DFT results

Task: estimate the r²SCAN+rVV10 result for Na4In2PbSn (Pmmm).
Answer: net magnetization 0.00 μB/atom

Q: What does r²SCAN give for PdZrSb (P6<sub>3</sub>mc)?
A: The net magnetization is 0.00 μB/atom.

Task: estimate the r²SCAN result for HfIr2Zn (Fm-3m).
Answer: net magnetization 0.00 μB/atom

Task: estimate the r²SCAN result for NiBaP<sub>2</sub> (Cmcm).
Answer: net magnetization 0.00 μB/atom

Q: What does GGA-PBEsol give for ScAgSb2 (P4/nmm)?
A: The net magnetization is 0.00 μB/atom.

Q: What does r²SCAN give for IrRhO<sub>4</sub> (Pmn2<sub>1</sub>)?
A: The net magnetization is 0.00 μB/atom.

Task: estimate the r²SCAN result for UAl<sub>2</sub>O<sub>6</sub> (P-31m).
Answer: net magnetization 0.00 μB/atom

Q: What does r²SCAN+rVV10 give for K2CuNbSe4 (Fddd)?
A: The net magnetization is 0.00 μB/atom.

Task: estimate the r²SCAN result for Ti<sub>2</sub>Zn<sub>3</sub>MgO<sub>8</sub> (C2/c).
Answer: net magnetization 0.00 μB/atom

Q: What does r²SCAN give for Ag<sub>4</sub>CaSb<sub>2</sub> (R-3m)?
A: The net magnetization is 0.00 μB/atom.

Q: What does r²SCAN give for NbCoLiSe<sub>4</sub> (P3m1)?
A: The net magnetization is 0.00 μB/atom.

Q: What does r²SCAN give for rubidium iodate (RbIO<sub>3</sub>) (R3m)?
A: The net magnetization is 0.00 μB/atom.

Q: What does optB86b-vdW give for cubic cesium tin iodide (Pm-3m)?
A: The net magnetization is 0.00 μB/atom.

Task: estimate the r²SCAN result for LaInO2 (P-3m1).
Answer: net magnetization 0.00 μB/atom

Task: estimate the r²SCAN+rVV10 result for ordered Ba<sub>0.5</sub>Ca<sub>0.5</sub>Cl<sub>4</sub> (C2/m).
Answer: net magnetization 0.00 μB/atom

Task: estimate the r²SCAN result for Nd2Ge2O7 (P21/c) (remark: 4f moments left out).
Answer: net magnetization 0.00 μB/atom

Task: estimate the vdW-DF-cx result for PtTe (R-3m).
Answer: net magnetization 0.00 μB/atom

Q: What does r²SCAN give for lead scandium tantalate (Pb<sub>2</sub>ScTaO<sub>6</sub>) (R3)?
A: The net magnetization is 0.00 μB/atom.

Task: estimate the r²SCAN result for Au<sub>3</sub>SrGe (P4/nmm).
Answer: net magnetization 0.00 μB/atom

Task: estimate the optB86b-vdW result for Ta<sub>3</sub>Cu<sub>2</sub>S<sub>6</sub> (Cmcm).
Answer: net magnetization 0.00 μB/atom

Q: What does r²SCAN give for Al<sub>4</sub>AuLaSi<sub>2</sub> (R-3m)?
A: The net magnetization is 0.00 μB/atom.

Task: estimate the r²SCAN result for GaCaN (P4/nmm).
Answer: net magnetization 0.00 μB/atom

Task: estimate the r²SCAN+rVV10 result for Mn<sub>3</sub>As<sub>2</sub> (Pn-3m).
Answer: net magnetization 0.00 μB/atom
In experiments on Mn3As2 (C2/m), the saturation moment per atom is 0.1938 μB (magnetometry).

Q: What does r²SCAN+rVV10 give for LiClF<sub>2</sub> (C2/c)?
A: The net magnetization is 0.00 μB/atom.